First-principles data

Task: estimate the DFT (r2SCAN) result for BiGeSc2Te2Y2 (P2/m, No. 10).
Answer: bulk modulus B 63 GPa

Q: What does DFT (LDA) give for V_In^0 (site 3 of 4) in AsIn6N5 (Cm, No. 8) (36-atom supercell)?
A: The calculated energy gap between occupied and unoccupied states is 0.000 eV.

Task: estimate the DFT-PBEsol result for an ordered LiBa0.5Sr0.5Sb(11-20) slab (P-3m1, No. 164) (12.1 Å thick).
Answer: ionization potential 3.6 eV

Task: estimate the HSEsol result for an In3Rh2(0001) slab (P-3m1, No. 164) (16.4 Å thick).
Answer: calculated band gap 0.0 eV

Task: estimate the r2SCAN+SOC result for N_i^0 in Al3PtRu2 (Cmmm, No. 65) (24-atom supercell).
Answer: density of states N(E) averaged over approximately E_F ± 0.4 eV 0.147 states/eV per atom

Task: estimate the HSE06+BSE result for AsO8Sc2V (I-4m2, No. 119).
Answer: E_B of the lowest-lying direct exciton 1.193 eV, lowest bright exciton energy 4.180 eV and n at 589 nm including e–h interaction 2.173

Task: estimate the rev-vdW-DF2 result for Si_C (next to 6 V) in C7Nb2Ta2V3 (R-3m, No. 166) (dopant: Si, 14.3%).
Answer: density of states N(E) averaged over approximately E_F ± 0.4 eV 0.570 states/eV per atom

Q: What does hybrid DFT (HSE06) give for FePt4Zn (P4/mmm, No. 123)?
A: The density of states N(E) averaged over approximately E_F ± 0.2 eV is 0.345 states/eV per atom and the spin polarization near E_F is -19.19 %.

Task: estimate the HLE16 result for I2RbTl (R-3m, No. 166).
Answer: calculated lowest direct band-gap energy E_dir 4.654 eV

Q: What does hybrid DFT (HSE06) give for ordered Ge0.8Si0.2 (I41/amd, No. 141)?
A: The length of lattice vector a is 3.985 Å, the unit-cell parameter c is 28.09 Å, the volumetric mass density is 4.744 g/cm^3, the mean nearest-neighbor separation is 2.430 Å and the smallest separation between two non-hydrogen atoms is 2.416 Å.

Q: What does DFT (r2SCAN) give for a Pt4Rh4W(001) slab (I4/mmm, No. 139) (7.8 Å thick)?
A: The density of states N(E) averaged over approximately E_F ± 0.2 eV is 1.026 states/eV per atom.

Task: estimate the DFT-PBEsol result for RuScTa2 (Immm, No. 71).
Answer: min. optical phonon freq. at Γ (imag. as negative) 133.6 cm⁻¹

Task: estimate the hybrid DFT (HSE06) result for a Ba3CaSr3(0001) slab (P63/m, No. 176) (10.3 Å thick).
Answer: density of states N(E) averaged over approximately E_F ± 0.2 eV 1.315 states/eV per atom

Task: estimate the hybrid DFT (HSE06) result for the (110) surface of Sr2MgAu (P4/mmm) (10.8 Å film) (remark: doubtful: it includes the strain energy of another functional's geometry).
Answer: E_surf 0.4 J m⁻²

Task: estimate the revPBE0 result for Cr_Ca (11-fold site) in Ca3OSi (Imma, No. 74) (sublattice concentration 1/18) (remark: doubtful).
Answer: calculated widest DOS gap near the Fermi level E_F 0.521 eV and calculated energy gap between occupied and unoccupied states 0.521 eV
As measured, undoped Ca3OSi (Imma) has a band gap of 0.87 eV (powder, diffuse reflectance).

Q: What does DFT-PBEsol give for a Co3Fe3Ni(110) slab (I4mm, No. 107) (6.9 Å thick)?
A: The magnetic moment is 2.0 μ_B/atom.